Formula  Symmetry  System  experiment  Theory  Result
BST50 (BaSrTi$_{2}$O$_{6}$)  P4/mmm  +2.4% (100) biaxial strain  BaSrTi2O6 (alloy, Pm-3m): smallest direct gap = 3.96 eV (film, optical transmittance)  PBEsol  computed smallest direct gap 1.917 eV
Zr3TiSe8  Pmm2  -  -  PBE+D3(BJ)  formation energy -1.1 eV per atom